Calculated properties

With HLE16, we obtain for CdSb2S4 [R-3m] a calculated band gap of 1.26 eV.
Calculations on Ca2ScMoO6 [#12] with GGA-PBEsol yield a DOS near EF (about ±0.2 eV) of 0.396 states/eV per atom.
Calculations on BaInGaO4 [Imma] with N12 (remark: doubtful: it includes the strain energy of another functional's geometry) yield an E_f of -1.89 eV atom⁻¹.
With MACE-MPA-0 (machine-learned potential), we obtain for PdAg [#11] (on the lattice of AuAg) an isotropic shear modulus μ (Hill approximation) of 29.13 GPa, an E_VRH of 76.85 GPa, a Poisson's ratio (Voigt–Reuss–Hill average) of 0.319, a polycrystalline longitudinal elastic wave velocity vl of 3.330 km s⁻¹, a vt (polycrystal) of 1.717 km s⁻¹ and a Debye temperature ΘD from the average sound velocity of 218.4 K.
With rVV10, we obtain for GeSnSSe [Pmm2] an E_f of -0.40 eV atom⁻¹.
With r²SCAN, we obtain for thallium(I) hexafluoroantimonate [#166] (started as R-3m) a calculated band gap of 4.68 eV.
With HSE06+D3, we obtain for C2H6N10O2 [#2] a longest O bond length in the first coordination shell of 1.303 Å.
Calculations on SrBa3Ti4O12 [Amm2] with GGA-PBEsol yield an E_f of -3.19 eV atom⁻¹.
With r²SCAN, we obtain for Sc4P2SbAsO16 [#71] (+2.4% uniaxial strain along [010], other dimensions held) a calculated band gap of 1.57 eV.
With HSE06+D3, we obtain for C6H10S2 [#14] (+0.75% biaxial strain in the (001) plane) a longest C bond length in the first coordination shell of 1.095 Å.
Calculations on NiCu9 [#8] (-2% uniaxial strain along [001]) with r²SCAN yield a DOS near EF (about ±0.2 eV) of 0.359 states/eV per atom, an elastic strain energy of 1.828 meV/atom and a uniaxial stress σ (positive in tension) of -2.454 GPa.
Calculations on Ca2GeSb2 [Cmc21] with PET-OMat-S (machine-learned potential) yield a min. optical phonon freq. at Γ (imag. as negative) of 36.14 1/cm.
With HSE, we obtain for LaAuZn [#62] a DOS near EF (about ±0.4 eV) of 0.524 states/eV per atom.
With SCAN, we obtain for Hf5ZrS3 [#146] a DOS near EF (about ±0.2 eV) of 0.280 states/eV per atom.
Calculations on HfV3In2C2 [#156] with PET-OMAD-S (machine-learned potential) yield a second-order elastic constant C44 of 91.59 GPa, a Poisson's ratio (Voigt–Reuss–Hill average) of 0.245, a polycrystalline longitudinal elastic wave velocity vl of 5.389 km s⁻¹, a vt (polycrystal) of 3.132 km s⁻¹ and a Debye temperature ΘD from the average sound velocity of 429.4 K.
With GGA-PBEsol, we obtain for LiFeSe2 [R-3m] a DOS near EF (about ±0.2 eV) of 0.934 states/eV per atom, a mean magnitude of the group velocity on the Fermi surface of 1.176 10⁵ m/s, a spin polarisation of the electronic states near the Fermi level of -96.55 % and a largest atomic spin magnetic moment of 0.940 μB.
With HSE, we obtain for moly disilicide [#181] (on the lattice of TaSi2) a calculated Eg^dir of 0.891 eV and a median optical excitation energy of 3.220 eV.
With HISS, we obtain for Sc3Rh2Pt [#123] a second-order elastic constant C11 of 125.1 GPa, a second-order elastic constant C12 of 228.4 GPa, a second-order elastic constant C13 of 122.4 GPa, a second-order elastic constant C33 of 212.0 GPa and a second-order elastic constant C44 of 60.49 GPa.
Calculations on CuSiP2 [#122] (-1.2% uniaxial strain along [100]) with HSE yield a calculated band gap of 0.00 eV.
With r²SCAN, we obtain for Ti3Pb [#221] (remark: doubtful: two programs disagree under PBEsol) a reflectance at 589 nm of 55.63 %, a n(589 nm) of 3.092, a 589 nm extinction coefficient of 3.337 and a n(193 nm) of 1.589.
Calculations on KBaHgSb [#216] with TASK (remark: doubtful) yield a 589 nm extinction coefficient of 1.755.
Calculations on MnCo2PdNi4 [P-4m2] with optPBE-vdW yield a DOS near EF (about ±0.2 eV) of 1.404 states/eV per atom, a spin polarisation of the electronic states near the Fermi level of -38.97 % and a largest atomic spin magnetic moment of 2.943 μB.
With PET-OMAD-S (machine-learned potential), we obtain for Pt4Ag3 [R3] a V/N of 15.6 Å³ per atom.
Calculations on niobium(II) sulfide [#194] (started as wurtzite) with PET-MAD-S 1.6 (machine-learned potential) yield an E_f of -0.67 eV atom⁻¹.
With GGA-PBEsol, we obtain for Sc3InO [Pm-3m] (+1% uniaxial strain along [111]) a calculated band gap of 0.00 eV.
With PBEsol+DMFT, we obtain for Ta3NbW2C3 [#156] a max. long-lived d moment (PM state) of 0.037 μB, a maximum short-time (τ = 0) d-shell moment of 1.684 μB and a quasiparticle mass enhancement of 1.014.
Calculations on molybdenum triselenide [#74] with WC yield a V/N of 22.1 Å³ per atom.
With DFT-LDA, we obtain for Rb2ScRuO6 [Fm-3m] a DOS near EF (about ±0.2 eV) of 0.385 states/eV per atom.
Calculations on NaCl-type plutonium bismuthide with LDA (VWN) yield a DOS near EF (about ±0.2 eV) of 5.168 states/eV per atom, a mean magnitude of the group velocity on the Fermi surface of 0.616 10⁵ m/s, a spin polarisation of the electronic states near the Fermi level of 95.69 % and a largest atomic spin magnetic moment of 4.900 μB. In experiments on it, the ordered moment is 0.5 μB (for Pu).
Calculations on PtTe2 [P-3m1] (+1% biaxial strain in the (0001) plane) with HSE12s yield a DOS near EF (about ±0.2 eV) of 0.321 states/eV per atom.
Calculations on V2CrMn [#123] with PET-OMat-S (machine-learned potential) yield an E_f of -0.20 eV atom⁻¹.
With vdW-DF-C09, we obtain for Nb4W5 [#139] (+2.4% uniaxial strain along [110]) a calculated band gap of 0.00 eV.